First-principles data

Task: estimate the hybrid DFT (HSE06) result for CdSiPAs (I2$_1$2$_1$2$_1$, no. 24).
Answer: unit-cell parameter a 5.758 Å, length of lattice vector b 5.838 Å, lattice parameter c 10.71 Å, mass per unit volume 4.546 g/cm³, average nearest-neighbor distance 2.366 Å and average bond length from P to its 2 closest atoms 2.261 Å

Q: What does DFT (r2SCAN) give for Cl substituting for O in LaLuCu2O2Se2 (P4mm) (1 in 8)?
A: The unit-cell parameter a is 3.994 Å, the lattice parameter c is 8.747 Å, the average bond length at the dopant site (4 nearest neighbors) is 2.625 Å and the per-atom volume change ΔV/V$_0$ is 2.814 %.

Q: What does DFT (r2SCAN) give for Ag3Te2 (P2)?
A: The unit-cell parameter a is 4.332 Å, the length of lattice vector b is 6.674 Å and the lattice parameter c is 4.337 Å.

Task: estimate the DFT (r2SCAN) result for HfNb$_2$WSi$_2$ (Fmm2, no. 42).
Answer: unit-cell parameter a 5.098 Å, length of lattice vector b 8.747 Å, lattice parameter c 8.753 Å, mass per unit volume 10.28 g/cm³, average nearest-neighbor distance 2.610 Å and average bond length from Nb to its 15 closest atoms 3.032 Å

Q: What does DFT (r2SCAN) give for TiMo$_2$Pt (P4$_2$/mmc, no. 131)?
A: The unit-cell parameter a is 4.993 Å and the lattice parameter c is 4.994 Å.

Q: What does DFT (r2SCAN) give for Nb substituting for Zr in Zr4RhGe (I422) (1 in 16)?
A: The unit-cell parameter a is 6.581 Å, the lattice parameter c is 5.438 Å, the average bond length at the dopant site (15 nearest neighbors) is 3.202 Å and the per-atom volume change ΔV/V$_0$ is -0.989 %.

Task: estimate the DFT (r2SCAN) result for ZrIr$_2$Co (C2/m, no. 12).
Answer: unit-cell parameter a 5.511 Å, length of lattice vector b 5.512 Å, lattice parameter c 3.847 Å, mass per unit volume 15.19 g/cm³, average nearest-neighbor distance 2.738 Å and average bond length from Zr to its 12 closest atoms 2.744 Å

Q: What does DFT (r2SCAN) give for Y$_8$S$_7$ (I4/mmm, no. 139)?
A: The unit-cell parameter a is 7.782 Å and the lattice parameter c is 11.01 Å.

Q: What does DFT (r2SCAN) give for a Pb substitutional on Bi (8-fold site) in MgLa$_3$Bi$_5$ (P6$_3$/mcm, no. 193) (1-in-20 replacement)?
A: The unit-cell parameter a is 9.844 Å, the lattice parameter c is 6.626 Å, the average bond length at the dopant site (8 nearest neighbors) is 3.566 Å and the per-atom volume change ΔV/V$_0$ is 0.327 %.

Task: estimate the DFT (r2SCAN) result for a 2D sheet of CuZnBi.
Answer: unit-cell parameter a 3.227 Å, length of lattice vector b 3.898 Å and thickness between the outermost atoms 6.404 Å

Task: estimate the hybrid DFT (HSE06) result for SrMg$_2$As$_2$ (P$\bar{3}$m1, no. 164).
Answer: unit-cell parameter a 4.416 Å, lattice parameter c 7.414 Å, mass per unit volume 3.793 g/cm³, average nearest-neighbor distance 2.782 Å and shortest interatomic distance 2.676 Å

Q: What does hybrid DFT (HSE06) give for a Sn substitutional on P in MgMn$_2$P$_2$O$_8$F$_2$ (P$\bar{1}$, no. 2) (1-in-4 replacement)?
A: The unit-cell parameter a is 5.123 Å, the length of lattice vector b is 5.581 Å, the lattice parameter c is 7.077 Å, the average bond length at the dopant site (4 nearest neighbors) is 1.952 Å and the per-atom volume change ΔV/V$_0$ is 1.839 %.

Task: estimate the DFT-PBEsol result for a S substitutional on Si (site 2 of 2) in β-FeSi$_2$ (1-in-16 replacement).
Answer: unit-cell parameter a 9.856 Å, length of lattice vector b 7.707 Å, lattice parameter c 7.758 Å, average bond length at the dopant site (9 nearest neighbors) 2.467 Å and per-atom volume change ΔV/V$_0$ 0.877 %

Q: What does DFT (r2SCAN) give for BaMg$_2$Ge$_2$ (I4/mmm, no. 139)?
A: The unit-cell parameter a is 4.664 Å, the lattice parameter c is 11.38 Å, the mass per unit volume is 4.445 g/cm³, the average nearest-neighbor distance is 2.881 Å and the shortest interatomic distance is 2.640 Å.
Experimentally, BaMg2Ge2 (I4/mmm) has a = 4.67, c = 11.33 Å (ThCr2Si2 type).

Q: What does DFT (r2SCAN) give for a Ga substitutional on Zn in TiZnIn$_2$ (P4/mmm, no. 123) (1-in-8 replacement)?
A: The unit-cell parameter a is 4.235 Å, the lattice parameter c is 4.150 Å, the average bond length at the dopant site (12 nearest neighbors) is 2.981 Å and the per-atom volume change ΔV/V$_0$ is 0.310 %.

Q: What does DFT (r2SCAN) give for HfCo$_6$Si$_6$ (P6/mmm, no. 191)?
A: The unit-cell parameter a is 4.849 Å and the lattice parameter c is 7.470 Å.

Task: estimate the DFT (r2SCAN) result for Nb3VN4 (P3m1).
Answer: unit-cell parameter a 3.139 Å and lattice parameter c 11.69 Å

Q: What does DFT (r2SCAN) give for an O substitutional on N (site 1 of 4) in Sn$_3$Ge$_2$SiN$_8$ (R3m, no. 160) (1-in-32 replacement)?
A: The unit-cell parameter a is 6.077 Å, the lattice parameter c is 14.82 Å, the average nearest-neighbor distance at the doped site is 1.734 Å and the per-atom volume change ΔV/V$_0$ is 0.789 %.

Task: estimate the DFT (r2SCAN) result for HfNb$_7$C$_6$Si$_2$ (P3m1, no. 156).
Answer: unit-cell parameter a 3.191 Å and lattice parameter c 23.12 Å

Task: estimate the DFT (r2SCAN) result for Ba$_8$Sr$_6$Ir (R$\bar{3}$, no. 148).
Answer: unit-cell parameter a 11.80 Å, lattice parameter c 21.84 Å, mass per unit volume 3.435 g/cm³, average nearest-neighbor distance 3.742 Å and shortest interatomic distance 3.036 Å

Task: estimate the DFT (r2SCAN) result for Sr$_2$FeAuO$_6$ (R$\bar{3}$, no. 148) (remark: not the ground state).
Answer: unit-cell parameter a 5.626 Å, lattice parameter c 13.46 Å, mass per unit volume 7.074 g/cm³, average nearest-neighbor distance 2.087 Å and shortest interatomic distance 1.975 Å

Q: What does DFT-PBEsol give for Sc$_2$Co$_3$Si (P6$_3$/mmc, no. 194)?
A: The unit-cell parameter a is 4.951 Å, the lattice parameter c is 7.391 Å, the mass per unit volume is 6.241 g/cm³, the average nearest-neighbor distance is 2.471 Å and the shortest interatomic distance is 2.359 Å.
Experiment gives it a = 4.945, c = 7.91 Å.

Q: What does DFT (r2SCAN) give for a C substitutional on B in TiCuB (Cmcm, no. 63) (1-in-10 replacement)?
A: The unit-cell parameter a is 3.263 Å, the length of lattice vector b is 13.21 Å, the lattice parameter c is 2.979 Å, the average bond length at the dopant site (2 nearest neighbors) is 1.663 Å and the per-atom volume change ΔV/V$_0$ is -0.822 %.

Task: estimate the hybrid DFT (HSE06) result for an Al substitutional on Ge (site 2 of 2) in Ge$_2$ZrTiO$_6$ (R3m, no. 160) (1-in-6 replacement).
Answer: unit-cell parameter a 5.630 Å, lattice parameter c 14.45 Å, average bond length at the dopant site (3 nearest neighbors) 1.823 Å and per-atom volume change ΔV/V$_0$ 0.098 %

Task: estimate the DFT (r2SCAN) result for Zn substituting for Ag in Au6Ag (P4/mmm) (1 in 4).
Answer: unit-cell parameter a 4.018 Å, lattice parameter c 8.102 Å, average bond length at the dopant site (12 nearest neighbors) 2.866 Å and per-atom volume change ΔV/V$_0$ -0.619 %

Q: What does DFT (r2SCAN) give for Ga substituting for Pb in CsAgPbF6 (P312) (16.7% Ga)?
A: The unit-cell parameter a is 6.044 Å, the lattice parameter c is 6.236 Å, the average bond length at the dopant site (6 nearest neighbors) is 1.906 Å and the per-atom volume change ΔV/V$_0$ is -2.707 %.

Task: estimate the r2SCAN+rVV10 result for a 2D sheet of PbSnSe$_2$.
Answer: unit-cell parameter a 3.957 Å and thickness between the outermost atoms 6.190 Å

Task: estimate the DFT-PBEsol result for In$_8$Al$_8$S$_{15}$I (Cm, no. 8).
Answer: unit-cell parameter a 13.24 Å, length of lattice vector b 11.82 Å and lattice parameter c 10.33 Å

Task: estimate the DFT-PBEsol result for Pb substituting for As (site 3 of 3) in Ca2TiNi3As4 (C222) (1 in 12).
Answer: unit-cell parameter a 5.825 Å, length of lattice vector b 5.834 Å, lattice parameter c 10.08 Å, average bond length at the dopant site (5 nearest neighbors) 2.679 Å and per-atom volume change ΔV/V$_0$ 2.601 %

Task: estimate the DFT (r2SCAN) result for an Ag substitutional on Zn in kesterite-type Cu$_2$ZnSnS$_4$ (1-in-4 replacement).
Answer: unit-cell parameter a 5.414 Å, lattice parameter c 10.94 Å, average bond length at the dopant site (4 nearest neighbors) 2.487 Å and per-atom volume change ΔV/V$_0$ 1.040 %

Q: What does DFT (r2SCAN) give for La$_2$IrO$_5$ (I$\bar{4}$, no. 82)?
A: The unit-cell parameter a is 9.106 Å and the lattice parameter c is 5.753 Å.

Q: What does DFT (r2SCAN) give for Cu$_2$Sn (P4/nmm, no. 129)?
A: The unit-cell parameter a is 3.904 Å and the lattice parameter c is 6.178 Å.